First-principles data

We ran r²SCAN+U shifted to the HSE06 gap on Ba3Mo2O8 in C2 and found that its 589 nm refractive index for polarization 30° off the c-axis is 2.11, its n (λ = 589 nm, E at 56° to a) is 2.14 and its refractive index n_b at 589 nm is 2.17. When tetragonal Na₂NiH₄ in #139 is calculated with r²SCAN shifted to the HSE06 gap, the refractive index at 589 nm (E ⊥ c) is 1.86 and the index of refraction for c-polarized light (589 nm) is 2.01. When monoclinic GdWO₄I in #12 is calculated with r²SCAN shifted to the HSE06 gap, the refractive index n_b at 589 nm is 2.02, the 589 nm refractive index for polarization 22° off the c-axis is 2.19 and the n (λ = 589 nm, E at 39° to a) is 2.24. We ran r²SCAN shifted to the HSE06 gap on triclinic Ag₂PbAlF₈ in #2 and found that its 589 nm refractive index for polarization 5° off the c-axis is 1.18, its n (λ = 589 nm, E at 22° to a) is 1.64 and its 589 nm refractive index along an indicatrix axis inclined at 26° to b is 1.78. When monoclinic Ca₂CeHfP₄ in #10 is calculated with r²SCAN shifted to the HSE06 gap, the n (E ∥ a, λ = 589 nm) is 3.25, the refractive index n_b at 589 nm is 3.46 and the index of refraction at 589 nm for light polarized perpendicular to the ab-plane is 3.16. When tetragonal Ca₂BiF in #129 is calculated with r²SCAN shifted to the HSE06 gap + SOC, the refractive index at 589 nm (E ⊥ c) is 3.18 and the index of refraction for c-polarized light (589 nm) is 3.01. When Na3MnIn3O8 in R-3m is calculated with r²SCAN+U shifted to the HSE06 gap, the refractive index at 589 nm (E ⊥ c) is 2.05 and the index of refraction for c-polarized light (589 nm) is 1.88. When monoclinic Zn₃In₂F₈ in #12 is calculated with r²SCAN+rVV10 shifted to the HSE06 gap, the n(589 nm) nearly ⊥ bc is 1.73, the 589 nm refractive index for polarization 7° off the c-axis is 1.85 and the refractive index n_b at 589 nm is 1.89. We ran r²SCAN shifted to the HSE06 gap on triclinic Rb₃In(IO₃)₆ in #2 and found that its 589 nm refractive index along an indicatrix axis inclined at 51° to b is 1.89, its n (λ = 589 nm, E at 39° to a) is 1.98 and its 589 nm refractive index for polarization 3° off the c-axis is 2.01. When hexagonal K₂BO₃ in #194 is calculated with r²SCAN shifted to the HSE06 gap, the refractive index at 589 nm (E ⊥ c) is 3.00 and the index of refraction for c-polarized light (589 nm) is 1.49. When orthorhombic strontium orthoborate (Sr₃(BO₃)₂) in #58 is calculated with r²SCAN shifted to the HSE06 gap, the n (E ∥ a, λ = 589 nm) is 1.68, the refractive index n_b at 589 nm is 1.66 and the index of refraction for c-polarized light (589 nm) is 1.68. We ran r²SCAN+rVV10 shifted to the HSE06 gap on monoclinic C₆H₄CsNO₃ in #14 and found that its refractive index (589 nm, nearly ⊥ ab plane) is 1.58, its refractive index n_b at 589 nm is 1.87 and its n (λ = 589 nm, E at 5° to a) is 1.92. We ran r²SCAN shifted to the HSE06 gap on monoclinic bismuth selenite (Bi₂(SeO₃)₃) in #14 and found that its refractive index (589 nm, nearly ⊥ ab plane) is 2.08, its n (λ = 589 nm, E at 5° to a) is 2.10 and its refractive index n_b at 589 nm is 2.11. We ran r²SCAN+rVV10 shifted to the HSE06 gap on K2MnGeTe4 in I-42m and found that its refractive index at 589 nm (E ⊥ c) is 3.06 and its index of refraction for c-polarized light (589 nm) is 3.65. When Mg3FeO4 in P-1 is calculated with r²SCAN+U shifted to the HSE06 gap, the 589 nm refractive index for polarization 10° off the c-axis is 1.83, the n (λ = 589 nm, E at 41° to a) is 1.85 and the 589 nm refractive index along an indicatrix axis inclined at 42° to b is 1.87. When monoclinic BaSn₃S₄ in #6 is calculated with r²SCAN+rVV10 shifted to the HSE06 gap, the n (λ = 589 nm, E at 35° to a) is 3.55, the 589 nm refractive index for polarization 37° off the c-axis is 3.67 and the refractive index n_b at 589 nm is 4.30. We ran r²SCAN shifted to the HSE06 gap on 6H-barium titanate and found that its refractive index at 589 nm (E ⊥ c) is 2.30 and its index of refraction for c-polarized light (589 nm) is 2.33. In experiments on it, the refractive index is 2.2 (hexagonal, mean index). When triclinic Cs₂Cu(SeO₄)₂ in #2 is calculated with r²SCAN shifted to the HSE06 gap, the 589 nm refractive index for polarization 32° off the c-axis is 1.55, the 589 nm refractive index along an indicatrix axis inclined at 16° to b is 1.62 and the n (λ = 589 nm, E at 31° to a) is 1.63. We ran r²SCAN+U shifted to the HSE06 gap on monoclinic Na₃VSiO₄(BO₃) in #11 and found that its refractive index n_b at 589 nm is 1.71, its n (λ = 589 nm, E at 38° to a) is 1.72 and its 589 nm refractive index for polarization 36° off the c-axis is 1.84. When triclinic AuGe₁₂Si₁₆P₃ in #1 is calculated with r²SCAN shifted to the HSE06 gap, the 589 nm refractive index for polarization 19° off the c-axis is 4.27, the n (λ = 589 nm, E at 19° to a) is 4.34 and the 589 nm refractive index along an indicatrix axis inclined at 40° to b is 4.48. When Rb3Pb2SnCl9 in P-3m1 is calculated with r²SCAN+rVV10 shifted to the HSE06 gap, the refractive index at 589 nm (E ⊥ c) is 2.24 and the index of refraction for c-polarized light (589 nm) is 2.20. When monoclinic NaHfO(PO₄) in #15 is calculated with r²SCAN shifted to the HSE06 gap, the index of refraction for 589 nm light polarized perpendicular to the bc-plane is 1.68, the refractive index n_b at 589 nm is 1.70 and the index of refraction for c-polarized light (589 nm) is 1.81. We ran r²SCAN shifted to the HSE06 gap on monoclinic Cu₂HfTe₂Se in #12 and found that its refractive index n_b at 589 nm is 3.66, its index of refraction at 589 nm for light polarized perpendicular to the ab-plane is 3.98 and its n (E ∥ a, λ = 589 nm) is 4.16. When monoclinic Sr₂CePtO₆ in #14 is calculated with r²SCAN shifted to the HSE06 gap, the 589 nm refractive index for polarization 3° off the c-axis is 2.30, the refractive index n_b at 589 nm is 2.30 and the n(589 nm) nearly ⊥ bc is 2.31. When rhombohedral Na₄ScNp₃S₈ in #166 is calculated with r²SCAN shifted to the HSE06 gap, the refractive index at 589 nm (E ⊥ c) is 3.31 and the index of refraction for c-polarized light (589 nm) is 2.33. We ran r²SCAN+rVV10 shifted to the HSE06 gap on monoclinic Ba₂CaIn₂P₄ in #12 and found that its 589 nm refractive index for polarization 18° off the c-axis is 3.54, its refractive index n_b at 589 nm is 3.57 and its n (λ = 589 nm, E at 37° to a) is 3.79. We ran r²SCAN shifted to the HSE06 gap on monoclinic Sc₅Tc₂O₁₂ in #12 and found that its refractive index n_b at 589 nm is 2.40, its index of refraction for c-polarized light (589 nm) is 2.14 and its index of refraction for 589 nm light polarized perpendicular to the bc-plane is 2.53. When orthorhombic Sr₂YCo₂GaO₇ in #46 is calculated with r²SCAN+U shifted to the HSE06 gap, the n (E ∥ a, λ = 589 nm) is 2.00, the refractive index n_b at 589 nm is 2.02 and the index of refraction for c-polarized light (589 nm) is 2.02. When TlBa3RhO6 in R-3c is calculated with r²SCAN shifted to the HSE06 gap, the refractive index at 589 nm (E ⊥ c) is 2.26 and the index of refraction for c-polarized light (589 nm) is 2.87. We ran r²SCAN shifted to the HSE06 gap on Li4Pu3SbS8 in R-3m and found that its refractive index at 589 nm (E ⊥ c) is 2.89 and its index of refraction for c-polarized light (589 nm) is 2.52. When rhombohedral PtSeS in #166 is calculated with r²SCAN+rVV10 shifted to the HSE06 gap, the refractive index at 589 nm (E ⊥ c) is 4.66 and the index of refraction for c-polarized light (589 nm) is 3.86. We ran r²SCAN+rVV10 shifted to the HSE06 gap on monoclinic gallium(II) sulfide (GaS) in #12 and found that its 589 nm refractive index for polarization 34° off the c-axis is 2.62, its refractive index n_b at 589 nm is 2.62 and its n (λ = 589 nm, E at 48° to a) is 2.71. Experiment gives GaS (beta, hexagonal layered, P63/mmc) a refractive index of 2.65 (single crystal, at 1000 nm, in the basal plane, 300 K, optical transmission and reflection).